Simulation summary

crystal & symmetry & case & experiment & theory & remark & result \\
\hline
Al5As3P2 & R3m, rhombohedral & +0.5% biaxial strain in the (0001) plane & - & PBE & - & V/N 22.6 Å³ per atom \\
Ce2CoO4 & I4/mmm, tetragonal & - & - & PBE & - & electronic density of states near the Fermi level (within about 0.2 eV) 1.143 states/eV per atom; spin polarisation of the electronic states near the Fermi level 79.50 %; largest on-site spin moment 1.300 μ_B \\
Cu3InO2 & P2, monoclinic & +3.6% biaxial strain in the (001) plane, other dimensions held & - & PBE & - & mean nearest-neighbour distance 1.966 Å; minimum first-shell distance around O 1.857 Å; longest O bond length in the first coordination shell 1.920 Å \\
PtSSe5Sn2 & - & 2D form, +1.5% biaxial strain in its plane & - & PBE0@PBE & doubtful & IP 6.71 eV \\
Ca2ScMnBi4 & P-4m2 & - & - & RPBE & - & net spin moment 0.50 μ_B/atom \\
GaVC2 & Cm & +4.5% biaxial strain in the (001) plane, other dimensions held & - & r2SCAN & - & electron effective mass m* 1.22 mₑ \\
MnIrB2P2 & P1 & - & - & PET-OMat-S (machine-learned potential) & doubtful: this method may have relaxed the cell to another structure than the given one & compression modulus 203 GPa \\
8H-CSi & - & -1.5% biaxial strain in the (10-10) plane & unstrained CSi (8-layer polytype, P63mc): volume 10.34 Å³/atom (diffraction) & PET-OMat-S (machine-learned potential) & - & V/N 10.2 Å³ per atom \\
O2Ti & Pnma, orthorhombic & -3% biaxial strain in the (001) plane & unstrained O2Ti (anatase, I41/amd): smallest direct gap 3.98 eV (experiment quoted from earlier work) & LDA & - & computed smallest valence-to-conduction band gap at the same k-point 3.065 eV \\
O6PbSnTi2 & P4/mmm, tetragonal & - & - & MACE-MPA-0 (machine-learned potential) & - & lowest ω_opt(Γ) (< 0 if imaginary) -187.6 cm^-1 \\
WZ AsIn & - & - & AsIn (F-43m): shear modulus 28 GPa, Young's modulus 74 GPa & r2SCAN & - & Hill shear modulus 28.39 GPa; Hill Young's modulus EH 73.07 GPa; C11 98.59 GPa; C12 41.78 GPa; C13 29.63 GPa; C33 115.3 GPa \\
SnTe2Zn & R-3m, rhombohedral & - & - & PBEsol & - & a-axis lattice constant 4.193 Å; cell parameter along the c axis 20.73 Å; density 6.936 g/cm³; mean nearest-neighbour distance 2.922 Å; minimum first-shell distance around Te 2.866 Å; longest Te bond length in the first coordination shell 3.089 Å \\
Hg5S2SeTe2 & I4mm & - & - & MACE-MPA-0 (machine-learned potential) & without LO-TO splitting & ω_max(Γ) 167 cm^-1 \\
CoMo2 & Fm-3m, cubic & - & - & PBE & not the ground state & a-axis lattice constant 5.734 Å; density 8.839 g/cm³; mean nearest-neighbour distance 2.483 Å \\
BeS2Zn & R-3m, rhombohedral & - & - & SevenNet-0 (machine-learned potential) & - & compression modulus 82 GPa \\
Sn & Pm-3m & at 1 GPa & Sn (I41/amd) at ambient pressure: Young's modulus 50 GPa, Poisson's ratio 0.34 (298 K); Sn (body-centred tetragonal, I41/amd) at ambient pressure: shear modulus 19 GPa & PET-OMAD-S (machine-learned potential) & - & Hill shear modulus 16.62 GPa; Hill Young's modulus EH 44.90 GPa; C11 128.1 GPa; C12 11.29 GPa; C44 4.51 GPa; VRH Poisson's ratio 0.351 \\
CrMoO6 & Amm2 & - & - & rev-vdW-DF2 & - & V/N 12.2 Å³ per atom \\
O9Sr3TiZr2 & Cmmm, orthorhombic & - & - & PBEsol & - & a-axis lattice constant 5.727 Å; b 17.28 Å; cell parameter along the c axis 4.047 Å; density 5.284 g/cm³; mean nearest-neighbour distance 2.118 Å; minimum first-shell distance around Ti 1.935 Å \\
Al2Ba & Fd-3m, cubic & - & - & MACE-MPA-0 (machine-learned potential) & - & Hill shear modulus 30.48 GPa; Hill Young's modulus EH 70.25 GPa; C11 81.43 GPa; C12 9.81 GPa; C44 27.37 GPa; VRH Poisson's ratio 0.152 \\
monoclinic HfO2 & P21/c, monoclinic & - & band gap 5.9 eV & HSE06@PBE & - & computed electronic band gap 5.89 eV \\
C6PbSi5 & P3m1, trigonal & - & - & GFN1-xTB (tight binding) & - & V/N 12.2 Å³ per atom \\
Ga3Li & Pm-3m, cubic & on the lattice of LiAl3 & - & r2SCAN+D3(BJ)-ATM & - & electronic density of states near the Fermi level (within about 0.2 eV) 0.295 states/eV per atom \\
InIrTh & P-62m, hexagonal & - & - & LDA & doubtful: it includes the strain energy of another functional's geometry & heat of formation -0.77 eV per atom \\
I2Li4Se2Sr & P4/mmm, tetragonal & +3% shear strain between [001] and [100] & - & GW (G0W0 from PBE) & - & computed smallest valence-to-conduction band gap at the same k-point 3.848 eV \\
CdCu2GeTe4 & I-4, tetragonal & - & - & PET-OMAD-S (machine-learned potential) & - & compression modulus 51 GPa \\
CdCu2O4Sn & P-3m1, trigonal & at 4 GPa & - & PBE+U+D3(BJ) & - & net spin moment 0.00 μ_B/atom \\
Ga2AlPAs2 & I-4m2 & +1.5% uniaxial strain along [100], other dimensions held & - & PBE+D3(BJ) & - & computed smallest valence-to-conduction band gap at the same k-point 1.168 eV \\
CaO6SrTiZr & P4/n, tetragonal & - & - & WC & doubtful: it includes the strain energy of another functional's geometry & total-energy difference E − E(ordered I-4) 3.102 meV atom⁻¹ \\
HfO4Ti & Cmmm, orthorhombic & -1.6% biaxial strain in the (001) plane & - & PBEsol & - & longest O bond length in the first coordination shell 2.058 Å; lattice strain perpendicular to the (001) planes 1.131 % \\
Ba2BiO6Ta & C2/m, monoclinic & -1.5% biaxial strain in the (100) plane & Ba2BiO6Ta (R-3): band gap 3.2 eV (film, 40 nm, optical absorption) & HSE06@PBE & doubtful: the step to a band edge, which was taken from another method's bands, may not hold here & computed smallest valence-to-conduction band gap at the same k-point 3.530 eV \\
Ni2Si3Sm & P6/mmm, hexagonal & - & - & PBE & - & net spin moment 0.95 μ_B/atom \\
TiMo3Te8 & P-6m2 & - & - & rev-vdW-DF2 & - & V/N 25.7 Å³ per atom \\